When InCu3O2 [P2] (ε_biax = +3.6% in the (001) plane, all other strains zero) is calculated with DFT-PBE, the computed E_g (direct) is 0.196 eV.
We ran HSE06@PBE on Cd2MgSe3 [I-4m2] and found that its computed E_g (direct) is 2.023 eV.
In experiments on unstrained SnO2 (P42/mnm), the band gap is 3.3 eV (powder, diffuse-reflectance absorption edge). We ran DFT (LDA) on tetragonal rutile tin dioxide (-3% [001] uniaxial strain) and found that its computed E_g (direct) is 1.303 eV.
We ran GLLB-SC on lithium hydride [Fm-3m] and found that its computed E_g (direct) is 6.331 eV.
When Y2ScInN4 [P4mm] is calculated with DFT (LDA), the computed E_g (direct) is 0.233 eV.
In experiments on unstrained WO3 (P21/c), the smallest direct gap is 3.5 eV (direct optical gap, photoelectrochemical). We ran DFT-PBE on WO3 [Pm-3m] (-1.2% uniaxial strain along [111]) and found that its computed E_g (direct) is 1.583 eV.
When Pb2SnTiO6 [P4/mmm] (pressurized to 12 GPa) is calculated with hybrid DFT (HSE06), the computed E_g (direct) is 2.971 eV.
When titanium orthosilicate [Cmmm] is calculated with rSCAN, the computed E_g (direct) is 1.524 eV.
We ran PBE0@PBE on SnSi3O8 [Pmmm] and found that its computed E_g (direct) is 5.824 eV.
We ran DFT-PBEsol on a 2D sheet of InGaSeTe (in-plane ε_xx = ε_yy = -1.2%) and found that its computed E_g (direct) is 0.319 eV.
When sodium tetrahydroxyborate [P21/c] (pressurized to 0.5 GPa) is calculated with PBE0@PBE, the computed E_g (direct) is 7.841 eV.
As measured, BN (hexagonal (layered), P63/mmc) has a smallest direct gap of 6.42 eV (film, 300 K, photocurrent excitation spectroscopy). When w-BN [P63mc] (-3% uniaxial strain along [11-20]) is calculated with GW (G0W0 from PBE), the computed E_g (direct) is 10.06 eV.
We ran HSE06@PBE on Zn5HgS6 [P3m1] and found that its computed E_g (direct) is 2.038 eV.
We ran HSE06@PBE on Cd2SSe [Cm] (+4.5% shear deformation between [100] and [010]) and found that its computed E_g (direct) is 1.533 eV.
When NaFeS2 [P41212] is calculated with HSEsol, the computed E_g (direct) is 2.126 eV and the largest atomic spin magnetic moment is 3.565 μ_B.
We ran HSE06@PBE on RbKPtI6 [F-43m] (uniaxial strain ∥ [111]: +1.5%, transverse dimensions constant) and found that its computed E_g (direct) is 1.024 eV.
When K4CdP2 [R-3m] (on the lattice of K4ZnP2) is calculated with HSE06@PBE, the computed E_g (direct) is 1.668 eV.
When Cs2ClBr [P4/mmm] (under biaxial strain of +1.2% in the (001) plane) is calculated with DFT (LDA), the computed E_g (direct) is 4.737 eV.
We ran DFT-PBE on a 2D sheet of sodium hexachloroniobate and found that its computed E_g (direct) is 2.378 eV.
When antiperovskite lithium oxychloride (under biaxial strain of +2.25% in the (111) plane) is calculated with hybrid DFT (HSE06), the computed E_g (direct) is 6.365 eV.
When MgPbO2 [P4mm] is calculated with HSE06@PBE, the computed E_g (direct) is 2.927 eV.
Experiment gives GaS (P63/mmc) a smallest direct gap of 2.92 eV (modulated reflectance at room temperature). We ran PBE+D3(BJ) on hexagonal gallium(II) sulfide and found that its computed E_g (direct) is 1.590 eV.
We ran DFT-PBEsol on Ge2STe [R3m] (under biaxial strain of +1.5% in the (10-10) plane) and found that its computed E_g (direct) is 0.265 eV.
We ran DFT (r2SCAN) on GeSn4S2Te3 [I4mm] (pressurized to 1 GPa) (remark: doubtful: the gap is so narrow that the bands may be crossed or inverted) and found that its computed E_g (direct) is 0.152 eV.